Calculated properties

FeCrO3 [R-3]
functional: DFT (PBE)
lattice parameter along the a axis: 5.028 Å
c-axis length: 13.73 Å
mass density: 5.166 g/cm³
average nearest-neighbor distance: 1.941 Å
measured: FeCrO3 (R-3c): density = 5 g/cm³

AlCuPt [I4mm], at 3 GPa
functional: DFT (PBEsol)
lattice parameter along the a axis: 3.081 Å
c-axis length: 8.347 Å
mass density: 11.97 g/cm³
average nearest-neighbor distance: 2.550 Å
shortest Pt–neighbor distance in the first coordination shell: 2.570 Å
longest Pt–neighbour distance in the first coordination sphere: 3.081 Å

Sn2Au3Co3 [P-6m2]
functional: DFT (PBEsol)
lattice parameter along the a axis: 5.795 Å
c-axis length: 4.289 Å
mass density: 13.38 g/cm³
average nearest-neighbor distance: 2.700 Å
shortest Sn–neighbor distance in the first coordination shell: 2.660 Å
longest Sn–neighbour distance in the first coordination sphere: 2.899 Å

MgNaAs [P4/nmm], -0.75% biaxial strain in the (001) plane
functional: DFT (PBEsol)
lattice parameter along the a axis: 4.349 Å
c-axis length: 7.161 Å
mass density: 2.997 g/cm³
average nearest-neighbor distance: 2.777 Å
shortest Na–neighbor distance in the first coordination shell: 2.972 Å
longest Na–neighbour distance in the first coordination sphere: 3.623 Å
measured: unstrained MgNaAs (P4/nmm): a = 4.417, c = 7.13 Å (diffraction)

In4Ga2As3Sb3 [Amm2]
functional: DFT (PBEsol)
lattice parameter along the a axis: 16.37 Å
cell length b: 5.580 Å
c-axis length: 6.289 Å
mass density: 6.872 g/cm³
average nearest-neighbor distance: 2.740 Å
shortest Ga–neighbor distance in the first coordination shell: 2.603 Å

NbSnS2Se2 [P-6m2], at 6 GPa
functional: PBE+D3(BJ)
lattice parameter along the a axis: 3.429 Å
c-axis length: 11.39 Å
mass density: 6.208 g/cm³
average nearest-neighbor distance: 2.570 Å

Ag2CuSn [Pm]
functional: DFT (PBEsol)
lattice parameter along the a axis: 5.045 Å
cell length b: 4.582 Å
c-axis length: 5.818 Å
mass density: 9.832 g/cm³
average nearest-neighbor distance: 2.764 Å
angle between the a and c axes of the conventional cell: 91.41 degrees

Sn2Cu3Ni3 [Pmm2]
functional: DFT (PBE)
lattice parameter along the a axis: 4.349 Å
cell length b: 5.428 Å
c-axis length: 4.642 Å
mass density: 9.155 g/cm³
average nearest-neighbor distance: 2.605 Å
shortest Ni–neighbor distance in the first coordination shell: 2.572 Å

CdB2ZrO6 [R-3], +2% biaxial strain in the (0001) plane
functional: DFT (PBE)
lattice parameter along the a axis: 5.044 Å
c-axis length: 15.59 Å
mass density: 4.659 g/cm³
average nearest-neighbor distance: 1.565 Å
shortest O–neighbor distance in the first coordination shell: 1.392 Å
longest O–neighbour distance in the first coordination sphere: 1.392 Å

In8TeS3Se4 [P3m1], -2% uniaxial strain along [1-100]
functional: r²SCAN+D3(BJ)
lattice parameter along the a axis: 3.951 Å
c-axis length: 33.74 Å
mass density: 5.240 g/cm³
average nearest-neighbor distance: 2.613 Å
shortest Se–neighbor distance in the first coordination shell: 2.628 Å
longest Se–neighbour distance in the first coordination sphere: 2.639 Å

Mn2PCl [R-3m], at 3 GPa
functional: DFT (PBE)
lattice parameter along the a axis: 3.647 Å
c-axis length: 17.69 Å
mass density: 4.309 g/cm³
average nearest-neighbor distance: 2.475 Å
shortest P–neighbor distance in the first coordination shell: 2.357 Å
longest P–neighbour distance in the first coordination sphere: 2.357 Å

Mn2MgO4 [I41/a]
functional: r2SCAN meta-GGA
remark: not the ground state
lattice parameter along the a axis: 6.049 Å
c-axis length: 8.247 Å
mass density: 4.362 g/cm³
average nearest-neighbor distance: 1.939 Å